Compound	Symmetry	experimental value	Functional	Result
triclinic C2H7ClN4O4S	P-1	-	r2SCAN+rVV10 shifted to the HSE06 gap	RI at 589 nm (50° from the c axis) 1.56; refractive index at 589 nm in a direction 38° from the b axis 1.79; RI at 589 nm (41° from the c axis) 1.87
monoclinic CaGe(BO3)2	C2/c	-	r2SCAN shifted to the HSE06 gap	RI at 589 nm (19° from the c axis) 1.68; 589 nm refractive index along an indicatrix axis inclined at 33° to a 1.77; refractive index n_b at 589 nm 1.77
C32H28CuN4O8	P-1	-	r2SCAN+rVV10 shifted to the HSE06 gap	refractive index at 589 nm in a direction 26° from the b axis 1.60; RI at 589 nm (close to the ab-plane normal) 2.99; 589 nm refractive index along an indicatrix axis inclined at 31° to a 3.07
monoclinic Na3Sc2NpS6	C2/m	-	r2SCAN shifted to the HSE06 gap	RI at 589 nm (close to the ab-plane normal) 2.32; 589 nm refractive index along an indicatrix axis inclined at 3° to a 2.93; refractive index n_b at 589 nm 3.33
C12H9Cl4NO	P-1	-	r2SCAN+rVV10 shifted to the HSE06 gap	589 nm refractive index along an indicatrix axis inclined at 4° to a 1.77; RI at 589 nm (39° from the c axis) 1.83; refractive index at 589 nm in a direction 53° from the b axis 1.97
CsICl6	C2/c	-	r2SCAN+rVV10 shifted to the HSE06 gap	refractive index n_b at 589 nm 2.42; RI at 589 nm (36° from the c axis) 2.44; 589 nm refractive index along an indicatrix axis inclined at 48° to a 2.46
monoclinic BiGa2AlO6	C2/c	-	r2SCAN shifted to the HSE06 gap	refractive index at 589 nm normal to the bc plane 1.94; refractive index n_b at 589 nm 1.96; c-axis refractive index at 589 nm 2.02
orthorhombic SrGeOS	Pbcm	-	r2SCAN shifted to the HSE06 gap	refractive index n_a at 589 nm 2.32; refractive index n_b at 589 nm 2.24; c-axis refractive index at 589 nm 2.21
trigonal WMoSe2S2	P3m1	-	r2SCAN shifted to the HSE06 gap+SOC	refractive index perpendicular to the c axis at 589 nm 4.80; c-axis refractive index at 589 nm 3.30
monoclinic Er5(BO3)2F9	C2/c	-	r2SCAN shifted to the HSE06 gap	refractive index at 589 nm for light polarized almost perpendicular to the bc plane 1.66; RI at 589 nm (3° from the c axis) 1.69; refractive index n_b at 589 nm 1.69
rhombohedral Pb2ZrTiO6	R3	PbZr0.5Ti0.5O3 (alloy, P4mm): refractive index 2.54 (film, ellipsometry at 633 nm)	r2SCAN shifted to the HSE06 gap	refractive index perpendicular to the c axis at 589 nm 2.48; c-axis refractive index at 589 nm 2.39
PuRuF6	P-1	-	r2SCAN shifted to the HSE06 gap	589 nm refractive index along an indicatrix axis inclined at 26° to a 1.69; refractive index at 589 nm in a direction 45° from the b axis 1.87; refractive index n for 589 nm light polarised in a different direction, also at 45° to [010] 2.28
monoclinic LiBi3S5	C2/m	-	r2SCAN shifted to the HSE06 gap+SOC	index of refraction at 589 nm for light polarized perpendicular to the ab-plane 3.96; refractive index n_a at 589 nm 4.41; refractive index n_b at 589 nm 4.87
C18H17N3O2	P-1	-	r2SCAN+rVV10 shifted to the HSE06 gap	RI at 589 nm (16° from the c axis) 1.73; refractive index at 589 nm for light polarized almost perpendicular to the bc plane 1.80; refractive index at 589 nm in a direction 30° from the b axis 2.08
Ba2PbCeO6	R-3	-	r2SCAN shifted to the HSE06 gap	refractive index perpendicular to the c axis at 589 nm 2.20; c-axis refractive index at 589 nm 2.17
InBS2	R-3m	-	r2SCAN shifted to the HSE06 gap	refractive index perpendicular to the c axis at 589 nm 3.31; c-axis refractive index at 589 nm 3.11
K2PtF6	P-3m1	refractive index 1.528 (powder, at 589 nm, in the basal plane, grain immersion in white light), refractive index 1.5 (powder, at 589 nm, along c, grain immersion in white light)	r2SCAN shifted to the HSE06 gap	refractive index perpendicular to the c axis at 589 nm 1.61; c-axis refractive index at 589 nm 1.57
GdTa3O9	P21/m	-	r2SCAN shifted to the HSE06 gap	RI at 589 nm (20° from the c axis) 2.13; 589 nm refractive index along an indicatrix axis inclined at 22° to a 2.20; refractive index n_b at 589 nm 2.23
monoclinic MoC3OS2Cl7	Pc	-	r2SCAN+U+rVV10 shifted to the HSE06 gap	RI at 589 nm (39° from the c axis) 1.85; refractive index n_b at 589 nm 2.22; 589 nm refractive index along an indicatrix axis inclined at 21° to a 2.33
triclinic C34H30N2NiO12	P-1	-	r2SCAN+rVV10 shifted to the HSE06 gap	RI at 589 nm (45° from the c axis) 1.69; refractive index at 589 nm in a direction 25° from the b axis 1.87; 589 nm refractive index along an indicatrix axis inclined at 24° to a 1.96
triclinic C6H6BBrO2	P-1	-	r2SCAN+rVV10 shifted to the HSE06 gap	RI at 589 nm (47° from the c axis) 1.54; 589 nm refractive index along an indicatrix axis inclined at 33° to a 1.85; refractive index at 589 nm in a direction 29° from the b axis 2.04
triclinic PtB2S4O16	P-1	-	r2SCAN+rVV10 shifted to the HSE06 gap	589 nm refractive index along an indicatrix axis inclined at 38° to a 1.64; refractive index at 589 nm in a direction 5° from the b axis 1.66; RI at 589 nm (32° from the c axis) 1.69
Cs2CeAg2S4	C2/m	-	r2SCAN+rVV10 shifted to the HSE06 gap	RI at 589 nm (close to the ab-plane normal) 2.42; refractive index n_b at 589 nm 2.84; 589 nm refractive index along an indicatrix axis inclined at 6° to a 3.35
monoclinic KCuOsCl6	C2	-	r2SCAN+rVV10 shifted to the HSE06 gap	refractive index n_a at 589 nm 0.23; refractive index n_b at 589 nm 1.30; index of refraction at 589 nm for light polarized perpendicular to the ab-plane 1.91
tetragonal Li2LaTbO2Se2	P4mm	-	r2SCAN shifted to the HSE06 gap	refractive index perpendicular to the c axis at 589 nm 2.38; c-axis refractive index at 589 nm 2.28
tetragonal HgZnGeS4	I-4	-	r2SCAN shifted to the HSE06 gap	refractive index perpendicular to the c axis at 589 nm 2.70; c-axis refractive index at 589 nm 2.67
triclinic C21H14BrNO	P-1	-	r2SCAN+rVV10 shifted to the HSE06 gap	589 nm refractive index along an indicatrix axis inclined at 23° to a 1.60; RI at 589 nm (21° from the c axis) 2.38; refractive index at 589 nm in a direction 5° from the b axis 2.69
orthorhombic ScIn2NpO8	Cmmm	-	r2SCAN shifted to the HSE06 gap	refractive index n_a at 589 nm 2.32; refractive index n_b at 589 nm 2.20; c-axis refractive index at 589 nm 2.38
orthorhombic LiAgMgF4	Imma	-	r2SCAN shifted to the HSE06 gap	refractive index n_a at 589 nm 1.51; refractive index n_b at 589 nm 1.49; c-axis refractive index at 589 nm 1.50
MgZnMnO4	Imma	-	r2SCAN+U shifted to the HSE06 gap	refractive index n_a at 589 nm 2.26; refractive index n_b at 589 nm 2.15; c-axis refractive index at 589 nm 2.28
rhombohedral RbK2Cu3P2	R-3m	-	r2SCAN shifted to the HSE06 gap	refractive index perpendicular to the c axis at 589 nm 3.44; c-axis refractive index at 589 nm 2.70
BaCaTe2	I41/amd	-	r2SCAN shifted to the HSE06 gap+SOC	refractive index perpendicular to the c axis at 589 nm 2.60; c-axis refractive index at 589 nm 2.61